First-principles data

PBE+D3(BJ) predicts that β-InSe (-4.5% biaxial strain in the (0001) plane) (remark: without LO-TO splitting) has a highest zone-center phonon of 240 cm-1. In the lab, unstrained InSe (P63/mmc) shows a highest zone-centre phonon of 227 cm⁻¹ (micro-Raman at room temperature).

DFT (PBE) gives tetragonal TaNbN (space group P4/nmm) (+1.6% uniaxial strain along [110]) a density of states within about 0.2 eV of the Fermi level of 0.524 states/eV per atom.

DFT (PBE) gives monoclinic ordered Hf0.25Ti0.75O2 (space group C2/m) a shortest distance from Ti to its first shell of neighbours of 1.955 Å and a longest distance from Ti to its first shell of neighbours of 2.044 Å.

optB86b-vdW predicts that orthorhombic SrTiNi2Zn (space group Amm2) (-2% biaxial strain in the (001) plane) has a density of states within about 0.2 eV of the Fermi level of 0.805 states/eV per atom.

rSCAN gives hexagonal W2TaN3 (space group P-6m2) a calculated band gap of 0.00 eV.

rev-vdW-DF2 gives monoclinic ordered W0.25Mo0.75O3 (space group Pm) (+2.4% uniaxial strain along [100], other dimensions held) a mean distance to the nearest neighbour of 1.777 Å, a shortest distance from W to its first shell of neighbours of 1.712 Å and a longest distance from W to its first shell of neighbours of 2.175 Å.

SevenNet-l3i5 (machine-learned potential) predicts that monoclinic TaSbO5 (space group Pm) (-4.5% biaxial strain in the (001) plane) (remark: doubtful) has an energy relative to the unstrained cell of 60.24 meV/atom and a mean in-plane stress, positive in tension of -13.44 GPa.

DFT (PBE) gives tetragonal ordered Ba0.8Ca0.2O (space group I4/mmm) (+0.8% biaxial strain in the (100) plane) a volume of 21.1 Å³/atom.

PET-OMat-S (machine-learned potential) predicts that hexagonal ordered Ni2Ge0.5Si0.5 (space group P-6m2) (at 6 GPa) has a volume of 11.1 Å³/atom.

DFT (PBE) gives monoclinic Nb4CN3 (space group Pm) (-1% biaxial strain in the (100) plane) a density of states within about 0.2 eV of the Fermi level of 0.452 states/eV per atom, an energy relative to the unstrained cell of 1.643 meV/atom and a mean in-plane stress, positive in tension of -1.908 GPa.

HSE06@PBE predicts that hexagonal PbHfSi3O9 (space group P-6c2) has a calculated band gap of 5.05 eV.

DFT (PBEsol) predicts that a sheet of AlN (remark: without LO-TO splitting) has a highest zone-center phonon of 869 cm-1.

DFT (r2SCAN) gives cubic NiSiAs (space group F-43m) a density of states within about 0.2 eV of the Fermi level of 0.526 states/eV per atom and a mean Fermi velocity of 6.266 10⁵ m/s.

DFT (PBEsol) gives rhombohedral ordered Mg0.75Zn0.25S (space group R-3m) a calculated band gap of 1.69 eV.

DFT (PBE) predicts that cubic Nb6BiSb (space group Pm-3) (-0.5% biaxial strain in the (001) plane) has a calculated band gap of 0.00 eV.

DFT (PBEsol) predicts that trigonal Cd2MgS3 (space group P3m1) (+3.6% biaxial strain in the (0001) plane) has a hole mass (harmonic mean over directions) of 0.422 m_e, an energy relative to the unstrained cell of 18.87 meV/atom and a mean in-plane stress, positive in tension of 3.438 GPa.